| Crystal | Space group | experiment | Method | Calculated band gap [eV] |
|---|---|---|---|---|
| Ca2SnO4 | Pbam | band gap = 5.05 eV | r2SCAN+rVV10 | 3.5 |
| β-HfNBr | R-3m, rhombohedral | - | DFT-HSE06 | 2.8 |
| BaLaY4O8 | Amm2, orthorhombic | - | DFT-r2SCAN | 0.0 |
| Si2Se3S | C2, monoclinic | - | DFT-HSE06 | 3.4 |
| Rb3W2O8 | C2/c, monoclinic | - | DFT-HSE06 | 2.9 |
| AgAlF6 | C2/m, monoclinic | - | DFT-HSE06 | 3.5 |
| Ca3HfZrO7 | P21 | - | G0W0 with spin-orbit coupling | 6.7 |
| FeVO4 | P-1 | FeVO4 (phase I, P-1): band gap = 2.1 eV | r2SCANh | 3.2 |
| Ti2Os4AlSb | P4/mmm | - | DFT-HSE06 | 0.7 |
| KGdHfO4 | Pnma, orthorhombic | - | DFT-HSE06 | 5.6 |
| Ca2SnO2 | P4/nmm, tetragonal | - | r2SCAN+rVV10 | 0.0 |
| MgAlSi10BO24 | P1 | - | DFT-HSE06 | 6.4 |
| Ba2SiS4 | Pnma, orthorhombic | - | DFT-HSE06 | 4.1 |
| Mg3Pd20Si6 | F-43m, cubic | - | DFT-HSE06 | 0.0 |
| MgBe4N3 | P-3m1 | - | DFT-HSE06 | 0.4 |
| brownmillerite Sr2Fe2O5 | Ima2, orthorhombic | Sr2Fe2O5 (Ima2): band gap = 2.0 eV (film, optical transmission edge) | DFT-HSE06 | 3.2 |
| ScW3N6 | P63/mcm, hexagonal | - | DFT-r2SCAN | 1.1 |
| Zr2ON2 | Ibca | - | DFT-HSE06 | 2.7 |
| PbLa7GaAl7O24 | R3, rhombohedral | - | r2SCANh | 1.5 |
| Li2GaAlS4 | I-4, tetragonal | - | DFT-HSE06 | 4.6 |
| Ba2Sr2HfZr3O12 | Pc, monoclinic | - | DFT-r2SCAN | 4.1 |
| RbB4CN3 | Cmcm, orthorhombic | - | DFT-HSE06 | 2.3 |
| Hf8In2Al2N5 | P-3m1 | - | DFT-r2SCAN | 0.0 |
| Zn2InNbN4 | Pmn21 | - | r2SCAN+rVV10 | 2.3 |
| Mg5Bi2Te2 | P42/nmc | - | r2SCAN+rVV10 | 1.2 |
| PbZn6In8Se20 | I-4, tetragonal | - | DFT-r2SCAN | 0.6 |
| Ba8Ge19WSi12O72 | Pm, monoclinic | - | DFT-HSE06 | 2.4 |
| GdAlTiO5 | Pbam, orthorhombic | - | r2SCAN+U | 2.9 |
| HfTi2Sn3B2O9N2 | P312 | - | DFT-r2SCAN | 1.8 |
| Na4W11Si18 | P4/nmm, tetragonal | - | DFT-HSE06 | 0.0 |
| Na3Li2NbO4(O2) | C2/c, monoclinic | - | DFT-r2SCAN | 3.6 |
| Zn8In3Ga5O20 | R3m, rhombohedral | - | DD-RSH-CAM with spin-orbit coupling | 4.4 |